tetragonal ordered PbS0.25Se0.75 (P4/mmm) | DFT-r2SCAN | V/N 28.8 Å3/atom
tetragonal intermetallic WRu2Ni (P4/mmm) | MACE-MPA-0 (machine-learned potential) | V/N 13.5 Å3/atom
Co2HfGa (P4/mmm) | BLYP | V/N 14.4 Å3/atom
rhombohedral barium tungsten oxide Ba3W2O9 (R-3m) | DFT-r2SCAN | V/N 14.2 Å3/atom; vs measured: Ba3W2O9 (R-3c): volume 14.77 Å³/atom (diffraction)
orthorhombic lutetium manganese nickel germanide Lu2Mn3NiGe4 (C222) | DFT-r2SCAN (remark: doubtful) | V/N 16.9 Å3/atom
cubic intermetallic V2CrFe (Fm-3m) | SevenNet-0 (machine-learned potential) | V/N 12.0 Å3/atom
trigonal Ga6P5Sb (P3m1) | GFN1-xTB (tight binding) | V/N 23.5 Å3/atom
orthorhombic GeTe2 (germanium ditelluride) (Pbcn) | DFT-r2SCAN | V/N 31.1 Å3/atom
tetragonal intermetallic V8Au (I4/mmm), +1% (001) biaxial strain | DFT-PBEsol | V/N 13.5 Å3/atom
monoclinic intermetallic WNb (P21/m) | DFT-HSE06 | V/N 16.6 Å3/atom
tetragonal potassium calcium antimonide KCa4Sb3 (P4/mmm) | DFT-PBEsol | V/N 38.3 Å3/atom
monoclinic barium cobalt copper oxide Ba4CoCuO6 (C2/m) | r2SCAN+rVV10 | V/N 17.2 Å3/atom
Zr4Ti4SiGe3 (I4mm) | DFT-r2SCAN | V/N 18.0 Å3/atom
rhombohedral niobium tungsten titanium carbide NbWTi2C4 (R3m) | PET-OMAD-S (machine-learned potential) | V/N 10.2 Å3/atom
V2Ag2C (R-3m) | PET-OMat-S (machine-learned potential) | V/N 13.8 Å3/atom
tetragonal intermetallic BaMn2Bi2 (I4/mmm), at a pressure of 0.5 GPa | DFT-PBEsol | V/N 26.9 Å3/atom